At the DFT-PBEsol level, ScAlN2 (space group P4/mmm) (-1% uniaxial strain along [100]) shows a cell length c of 4.324 Å, a theoretical density of 4.207 g/cm³, a mean nearest-neighbour distance of 2.136 Å, a smallest first-neighbour distance of aluminum of 2.136 Å, a maximum first-shell bond length around aluminum of 2.162 Å and an avg. transverse strain εT of 0.182 %.
At the DFT-PBE level, MgSiN2 (space group R3m) shows a theoretical density of 3.002 g/cm³, a mean nearest-neighbour distance of 1.798 Å, a unit-cell parameter a of 3.103 Å, a cell length c of 16.00 Å and an average Si-site bond length (first coordination sphere) of 1.651 Å. As measured, MgSiN2 (Pna21) has a density of 3140 kg/m³ (ceramic, 300 K).
At the revPBE level, CuZnO2 (space group P3m1) shows an elastic stiffness coefficient c13 of 94.97 GPa, an elastic stiffness coefficient c33 of 185.2 GPa, an elastic stiffness coefficient c44 of 18.64 GPa, a Voigt-Reuss-Hill Poisson ratio ν_VRH of 0.404, an aggregate compressional wave velocity VP of 5.405 km/s and a transverse elastic wave velocity in the polycrystal of 2.170 km/s.
At the GFN1-xTB (tight binding) level, titania(B) (uniaxial strain ∥ [010]: -1%) shows a volume of 10.5 Å3/atom. In the lab, unstrained TiO2 (P42/mnm) shows a volume of 10.39 Å³/atom (300 K, diffraction).
According to RPBE+U, SrCaTi2O6 (space group #65) has a volume of 12.3 Å3/atom.
At the PET-MAD-S 1.6 (machine-learned potential) level, B2 YAu shows a bulk modulus K of 79 GPa.
According to DFT (r2SCAN), HfSn3O8 (space group #65) (external pressure of 1.5 GPa) has a unit-cell parameter a of 7.225 Å, a b-axis length of 10.12 Å, a cell length c of 3.542 Å, a theoretical density of 8.500 g/cm³ and a mean nearest-neighbour distance of 2.179 Å.
According to GFN1-xTB (tight binding), CaF2-type cobalt disilicide has a Hill-averaged shear modulus GH of 42.34 GPa, an E_Hill of 117.5 GPa, an elastic stiffness coefficient c11 of 215.3 GPa, an elastic stiffness coefficient c12 of 152.8 GPa, an elastic stiffness coefficient c44 of 51.88 GPa and a Voigt-Reuss-Hill Poisson ratio ν_VRH of 0.387. In the lab, it shows a Young's modulus of 160 GPa, a C11 of 225 GPa (single crystal, 298 K, ultrasonic), a C12 of 138 GPa (single crystal, 298 K, ultrasonic) and a C44 of 84 GPa (single crystal, 298 K, ultrasonic).
At the DFT-PBE level, Ga3Al2P5 (space group #160) shows an E_form of -0.50 eV per atom.
At the SevenNet-l3i5 (machine-learned potential) level, HfWMo2N4 (space group #10) (ε_biax = +1.5% in the (100) plane) shows a total energy per atom referenced to zero strain of 7.938 meV per atom and an average in-plane stress (σxx + σyy)/2 (tensile > 0) of 8.017 GPa.
According to DFT (LDA), CaGa5 (space group #216) (external pressure of 0.5 GPa) has a total density of states (TDOS) at EF of 0.594 states/eV per atom.
According to DFT-PBE, a 2D form of BiSbSe3 has a mean nearest-neighbour distance of 2.816 Å, a vertical height h between the lowest and highest atoms of 6.987 Å, a unit-cell parameter a of 4.115 Å, a b-axis length of 7.177 Å and an average Se-site bond length (first coordination sphere) of 2.960 Å.
According to DFT (r2SCAN), ruthenium oxide (space group #205) has a bulk modulus K of 312 GPa. As measured, it has a bulk modulus of 399 GPa (cubic Pa-3).
At the DFT-PBEsol level, TaNb2C3 (space group #187) (ε_biax = +2.4% in the (0001) plane) shows a lattice strain Δd/d0 of the (0001) planes of -0.670 %.
At the DFT (r2SCAN) level, vanadium diboride (space group #194) shows a DOS near EF (about ±0.4 eV) of 0.209 states/eV per atom.
At the HSE06@PBE level, a 2D form of WMo3S8 (uniaxial strain of +1.5% parallel to the shortest primitive vector) shows a computed minimum direct band gap of 2.142 eV.